B1 AgCl, +1% biaxial strain in the (001) plane, other dimensions held
functional: LDA
conduction-band effective mass: 0.25 m0
expt.: unstrained AgCl (Fm-3m): electron mass 0.302 m_e